DFT results

Q: What does DFT-HSE06 give for pyrite-type ZnSe$_{2}$?
A: The theoretical smallest valence-to-conduction band separation at the same k-point is 2.00 eV and the theoretical E$_{g}$^SOC is 1.65 eV.

Q: What does DFT-r2SCAN give for MnYC$_{2}$ [Cmcm, orthorhombic]?
A: The B$_{0}$ is 173 GPa.

Task: estimate the DFT-r2SCAN result for V2IrC [P63/mmc].
Answer: mean V Bader volume 8.4 Å^3, mean Ir Bader volume 18.9 Å^3 and mean C Bader volume 9.9 Å^3

Task: estimate the r2SCAN+rVV10 shifted to the HSE06 gap result for Y3Ag3TiSe8 [R-3m].
Answer: RI at 589 nm (polarization ⊥ c) 3.39 and refractive index n$_{c}$ at 589 nm 3.25

Q: What does DFT-r2SCAN give for MgPbCaO$_{4}$ [Imma, orthorhombic]?
A: The d$_{NN}$(Pb–O) is 2.13 Å, the d$_{NN}$(Mg–O) is 2.14 Å and the d$_{NN}$(Ca–O) is 2.22 Å.

Task: estimate the DFT-r2SCAN result for YMnRhSi2 [I-4m2].
Answer: mean Y Bader volume 14.8 Å^3, mean Mn Bader volume 12.4 Å^3, mean Rh Bader volume 20.1 Å^3 and mean Si Bader volume 17.3 Å^3

Task: estimate the DFT-r2SCAN result for GaMn$_{2}$C [R-3m, rhombohedral].
Answer: cell volume per atom 11.3 Å3/atom

Q: What does r2SCAN+rVV10 give for Y5BiSb4 [R-3m]?
A: The worst-axis resistivity scaling figure of merit ρ$_{0}$ × λ is 76.3 ×10⁻¹⁶ Ω m².

Task: estimate the DFT-r2SCAN result for NbMgO$_{3}$F [C2/m, monoclinic].
Answer: B/G 2.80, longitudinal acoustic velocity 6.78 km/s, shear sound velocity 3.33 km/s, mean acoustic wave velocity 3.74 km/s, θ$_{Debye}$ 472 K and minimal lattice thermal conductivity (k$_{min}$) 1.3 W m-1 K-1

Task: estimate the DFT-r2SCAN result for PdRh$_{2}$Hf$_{3}$ [P4/mmm, tetragonal].
Answer: enthalpy of formation -0.79 eV atom⁻¹

Task: estimate the DFT-r2SCAN result for Al$_{2}$Fe$_{4}$La$_{3}$ [C2/m, monoclinic].
Answer: maximum local spin magnetic moment μ$_{spin}$ within a sphere 2.73 μB

Q: What does DFT-HSE06 give for Cs2Rb2BeSb2 [R-3m]?
A: The theoretical smallest valence-to-conduction band separation at the same k-point is 1.65 eV, the theoretical E$_{g}$^SOC is 1.47 eV and the theoretical direct gap E$_{g}$,dir with spin-orbit coupling included is 1.47 eV.

Task: estimate the DFT-r2SCAN result for GeO$_{2}$ [C2, monoclinic].
Answer: cell volume per atom 16.2 Å3/atom
Measurements on GeO2 (P42/mnm) find a volume of 9.26 Å³/atom (diffraction).

Task: estimate the DFT-r2SCAN result for Fe$_{2}$Nd$_{5}$B$_{6}$ [R-3m, rhombohedral].
Answer: elastic stiffness C11 233 GPa, elastic stiffness C12 35.6 GPa, elastic stiffness C13 35.0 GPa, elastic stiffness C33 86.1 GPa, elastic stiffness C44 43.1 GPa and elastic stiffness C14 0.6 GPa

Q: What does r2SCAN + spin-orbit coupling give for alpha-SnSe [Pnma]?
A: The spin-orbit-induced spin splitting in the valence band is 0.00 meV, the linear spin-splitting coefficient for holes is 0.00 eV Å, the spin splitting Δ$_{CB}$ is 0.00 meV and the conduction-band spin-splitting coefficient α is 0.00 eV Å.

Task: estimate the DFT-r2SCAN result for PtRu$_{3}$Sc$_{4}$ [R-3m, rhombohedral].
Answer: average Sc Bader charge 1.53 e, average Ru Bader charge -1.43 e and average Pt Bader charge -1.85 e